Computed values

At the PBEsol level, Na3SbAs2Cl2 [Fmm2] shows a density of states within about 0.2 eV of the Fermi level of 0.376 states/eV per atom.
According to PBEsol, Cd$_{2}$SiMoO$_{7}$ [Cm] (uniaxial strain ε = -1% along [010]) has a theoretical band gap of 2.28 eV.
At the PBEsol level, ordered Ge$_{0.2}$Si$_{0.8}$C [I$\bar{4}$m2] (uniaxial strain ε = -2.4% along [110]) shows a volume of 10.5 Å³ per atom.
At the MACE-MPA-0 (machine-learned potential) level, CsMgF3 [Pm-3m] (+1.5% uniaxial strain along [111]) shows a volume of 15.4 Å³ per atom.
According to r2SCAN0, pyrochlore Lu$_{2}$Zr$_{2}$O$_{7}$ has a theoretical smallest direct gap of 4.974 eV.
At the PBEsol level, a sheet of ordered Mg$_{0.5}$Cd$_{0.5}$Cl$_{2}$ (uniaxial ΔL/L$_{0}$ = +2% along the in-plane direction orthogonal to a shortest lattice vector) shows an energy relative to the unstrained cell of 1.412 meV/atom and a uniaxial stress, positive in tension of 0.582 N/m.
At the PBE level, W$_{2}$TeO$_{9}$ [Cmmm] (+1.5% [100]/[001] shear strain) (remark: doubtful) shows an electron effective mass of 0.26 electron masses.
According to TPSS, CrFeAl$_{2}$Ge$_{2}$ [P$\bar{4}$m2] (+3% isotropic strain within the (100) plane) has a density of states within about 0.2 eV of the Fermi level of 0.430 states/eV per atom, a spin polarisation near the Fermi level of -39.33 % and a largest spin moment on one atom of 1.872 μB.
According to PBE, L10 NiFe [P4/mmm] (uniaxial strain ε = +1.5% along [001]) has a volume of 11.4 Å³ per atom. Experimentally, unstrained NiFe (P4/mmm) has a volume of 11.49 Å³/atom (diffraction).
According to rVV10, Sn2SeTe3 [P3m1] has a density of 6.157 g/cm³, a mean distance to the nearest neighbour of 3.064 Å, a lattice constant a of 4.192 Å, a lattice constant c of 24.79 Å and a mean distance from the Sn site to its 6 nearest neighbours of 3.081 Å.
According to rSCAN, scandium aluminate [R3c] (remark: doubtful: it includes the strain energy of another functional's geometry) has a formation energy of -3.54 eV per atom.
At the LAK level, ordered Hf$_{0.25}$Ti$_{0.75}$O$_{2}$ [Cm] (remark: doubtful) shows an electron effective mass of 2.53 electron masses.
At the MACE-MPA-0 (machine-learned potential) level, α-GeSe [Pnma] (remark: doubtful: it includes the strain energy of another functional's geometry) shows a formation energy of -0.23 eV per atom. When GeSe (Pnma) is measured, the formation enthalpy is -50.3 kJ/mol (298.15 K, fluorine combustion calorimetry).
According to SCAN, iron diantimonide [Pnnm] (remark: doubtful) has a density of states within about 0.2 eV of the Fermi level of 0.113 states/eV per atom.
According to PBEsol, Zr6NbGeO16 [C2] (remark: doubtful: it includes the strain energy of another functional's geometry) has a formation energy of -3.23 eV per atom.
At the rev-vdW-DF2 level, ordered MoS$_{0.5}$SeTe$_{0.5}$ [P3m1] (+1% isotropic strain within the (0001) plane) shows a strain normal to the (0001) plane of -0.453 %.
At the PBEsol level, SrY2CoO5 [Immm] (+1.2% biaxial strain in the (001) plane) (remark: doubtful: the k-mesh, or the interpolation on it, may be too coarse) shows a largest spin moment on one atom of 1.719 μB.
According to PBEsol, copper germanium telluride [Imm2] has a lattice constant a of 4.272 Å, a lattice constant b of 12.56 Å, a lattice constant c of 5.866 Å, a density of 6.146 g/cm³, a mean distance to the nearest neighbour of 2.546 Å and a shortest distance from Ge to its first shell of neighbours of 2.619 Å. Measurements on it find a = 4.212 Å (X-ray powder diffraction, on the paper's own axes). Measurements on Cu2GeTe3 (ZnS type) find a density of 6.14 g/cm³ (directly measured, not X-ray).
At the r2SCAN level, In$_{3}$P$_{2}$As [P3m1] (-1.5% isotropic strain within the (0001) plane) shows a strain normal to the (0001) plane of 0.883 %.
At the PBE level, barium monosilicide [Cmcm] (at p = 1.5 GPa) shows a lattice constant a of 4.996 Å, a lattice constant b of 11.93 Å, a lattice constant c of 4.102 Å, a density of 4.495 g/cm³, a mean distance to the nearest neighbour of 2.930 Å and a shortest distance from Ba to its first shell of neighbours of 3.380 Å. Measurements on BaSi (Cmcm) find a = 5.028, b = 11.929, c = 4.131 Å (diffraction, on the paper's own axes). Measurements on BaSi (Cmcm) at ambient pressure find a density of 4.433 g/cm³ (X-ray).
According to PET-OMAD-S+D3(BJ) (machine-learned potential), CdI2-type hafnium diselenide (+1.6% isotropic strain within the (0001) plane) has a volume of 23.1 Å³ per atom.
According to LDA, MnMg [Pm-3m] (remark: not the ground state) has a largest spin moment on one atom of 3.014 μB.
At the PET-MAD-S 1.6 (machine-learned potential) level, BaAlSiH [P3m1] (-2.4% biaxial (0001) strain at constant perpendicular cell length) (remark: without LO-TO splitting) shows a highest zone-center phonon of 1310 cm⁻¹.
According to rev-vdW-DF2, CdI2-type iron(II) iodide (+3% biaxial (0001) strain at constant perpendicular cell length) has a magnetic moment of 0.00 μB per atom.